Simulation summary

formula, symmetry, case, method, remark, result, observed
GaNaS2, "I-42d, #122", -, HSE06, -, average volume per atom 23.1 Å³ per atom, -
NiK2Cl5, "I4mm, #107", constrained to the Rb2NiCl5 lattice, r2SCAN, -, Hill shear modulus 3.91 GPa; Young's modulus E in the Hill approximation 10.32 GPa; C11 17.91 GPa; C12 5.95 GPa; C13 6.14 GPa; C33 14.15 GPa, -
LiLa2RuO6, P21/c, -2.4% biaxial strain in the (001) plane, r2SCAN, -, threshold energy for strong absorption (10 per micrometer) 2.333 eV; power reflection coefficient at 589 nm 25.00 %; n(589 nm) 2.997; imaginary part of the refractive index at 589 nm 0.087; n(193 nm) 2.472; imaginary part of the refractive index at 193 nm 1.298, -
silver antimony telluride, "Cmmm, #65", constrained to the AuSbTe2 lattice, HSE06, -, calculated bandgap 0.00 eV, "unstrained AgSbTe2 (alloy, Fm-3m): optical gap = 0.38 eV (295 K, infrared diffuse reflectance onset)"
Ta3Si4Ge2, "C2, #5", -, PBEsol, -, density of states within about 0.2 eV of the Fermi energy 0.382 states/eV per atom, -
Co6PtGe4, P3m1, -1.5% biaxial strain in the (0001) plane, TASK, -, density of states within about 0.4 eV of the Fermi energy 0.765 states/eV per atom; spin polarization P close to the Fermi level -54.64 %; maximum atom-resolved spin moment 1.978 Bohr magnetons, -
Sr2LiAuIn4, Amm2, -, PBEsol, -, average volume per atom 25.1 Å³ per atom, -
SnNiRhLaSb, "P4/nmm, #129", "-3% (100) biaxial strain, out-of-plane dimension fixed", r2SCAN, -, density of states within about 0.2 eV of the Fermi energy 0.560 states/eV per atom; ΔE vs. the undeformed cell 34.60 meV per atom; mean biaxial stress (tension positive) -9.517 GPa, -
calcium hydride fluoride, "P4222, #93", -, WC, -, median optical transition energy E_med 8.159 eV, -
Hf3MgC, "Pm-3m, #221", -, MS-PBEl, -, density of states within about 0.2 eV of the Fermi energy 0.421 states/eV per atom, -
Mg2PdO3, Immm, +6.75% shear strain between [100] and [010], mBEEF, -, density of states within about 0.2 eV of the Fermi energy 0.576 states/eV per atom, -
BiAuAs, "P213, #198", -, r2SCAN+SOC, -, average volume per atom 24.1 Å³ per atom, -
Ni3Ir7, "C2/m, #12", "(001) biaxial strain, ε = +2.25%", SevenNet-0 (machine-learned potential), -, average volume per atom 13.8 Å³ per atom, -
SiGeC2, P3m1, at 4 GPa, r2SCAN0, -, calculated bandgap 3.57 eV, -
Tl2CaMn2Te4, C2/m, -, PET-OMat-S (machine-learned potential), -, Hill shear modulus 9.35 GPa; Young's modulus E in the Hill approximation 24.03 GPa; VRH Poisson's ratio 0.285; isotropic aggregate V_P 2.299 km/s; v_t (polycrystal) 1.261 km/s; Debye temperature from elastic constants 129.8 K, -
Pd15Nb2HfSi3, "Cmmm, #65", -1.6% uniaxial strain parallel to [010], PBEsol, -, average volume per atom 15.0 Å³ per atom, -
ZnBa2S3, "Pnma, #62", "+1.6% (001) biaxial strain, out-of-plane dimension fixed", GW (G₀W₀@r2SCAN), -, calculated bandgap 3.29 eV, "unstrained ZnBa2S3 (Pnma): band gap = 3.18 eV (powder, optical absorption spectrum)"
Sn2AgAuNi, "P3m1, #156", constrained to the PdAuAgSn2 lattice, PBEsol, -, density of states within about 0.2 eV of the Fermi energy 0.340 states/eV per atom, -
TaNbAsO7F, Amm2, -, TPSS, doubtful: it includes the strain energy of another functional's geometry, formation enthalpy -2.22 eV/atom, -
MoWS3Se, -, ultrathin sheet, Stillinger-Weber (force field), -, lowest zone-center optical phonon frequency (negative if imaginary) 130.3 cm⁻¹, -
Ni2Y7TeSe, "Imm2, #44", +1% uniaxial strain parallel to [001], optB88-vdW, "doubtful: the average over energy may be far from the value at the Fermi level itself, and can even change the other way", density of states within about 0.4 eV of the Fermi energy 0.944 states/eV per atom, -
Al4Ru5W, "P4/mmm, #123", pressurized to 5 GPa, HSE06, -, calculated bandgap 0.00 eV, -
1T-MoS2, P-3m1, at 2 GPa, HSEsol, -, calculated bandgap 0.00 eV, -
ZrHfSeTe5, "Pm, #6", -, optPBE-vdW, -, average volume per atom 29.6 Å³ per atom, -
Tl5CuO2Te, P4/mmm, -, OFR2, -, average volume per atom 27.5 Å³ per atom, -
Zr3Ca4O10, "I4/mmm, #139", -, MACE-MPA-0 (machine-learned potential), -, average volume per atom 14.6 Å³ per atom, -
C8H18As2O4, "C2/m, #12", pressurized to 1 GPa, HSE06+D3, -, maximum first-shell As–neighbour separation r_max 1.511 Å; volumetric strain -7.853 %, -
AgRh7, "Fm-3m, #225", "(001) biaxial strain, ε = -2.4%", vdW-DF3-opt2, -, density of states within about 0.2 eV of the Fermi energy 1.549 states/eV per atom; ΔE vs. the undeformed cell 18.96 meV per atom; mean biaxial stress (tension positive) -9.159 GPa, -
phosphorus trifluoride, "Ama2, #40", -, G0W0+BSE, -, E_B of the lowest-lying direct exciton 2.865 eV; optical gap (lowest bright exciton) 7.584 eV; n(589 nm) with excitonic effects 1.398, -
Sn2Ge2SeTe3, "I4/mmm, #139", -, PET-OMAD-S (machine-learned potential), -, lowest zone-center optical phonon frequency (negative if imaginary) -91.55 cm⁻¹, -
CoNiMo2, "P4/mmm, #123", constrained to the Mo2RhCo lattice, v2-sregTM, -, calculated bandgap 0.00 eV, -
SnSr3S4, "Pm-3m, #221", -, r2SCAN, -, bulk modulus B_0 54 GPa, -